DFT results

1. indium tungsten oxide In6WO12 (R-3), +4.5% isotropic strain within the (0001) plane: GGA-PBEsol relative change in the (0001) interplanar spacing -3.550 %
2. 24R-SiC (R3m), +0.5% biaxial strain in the (0001) plane: PET-OMat-S (machine-learned potential) V/N 10.6 Å3/atom [measured: unstrained SiC (24-layer polytype, R3m): volume 10.37 Å³/atom (diffraction)]
3. TaSbO5 (I4mm): mBJ effective mass of electrons 0.88 m0
4. Pb6CdSe7 (R-3m): GGA-PBE (remark: doubtful) effective mass of electrons 0.12 m0
5. GeCr2SiS6 (R3): DFT-LDA (remark: not the ground state) ΔHf -0.67 eV/atom
6. InGaNSb (P3m1), -3% biaxial strain in the (0001) plane: MACE-MPA-0 (machine-learned potential) V/N 21.6 Å3/atom
7. magnesium mercury zinc telluride MgHgZnTe3 (Cm), same cell size and shape as CdHgZnTe3: HSE06@PBE theoretical minimum direct band gap 1.508 eV
8. hafnium zirconium titanium oxide HfZrTi2O8 (C2/m): GGA-PBE ΔHf -3.23 eV/atom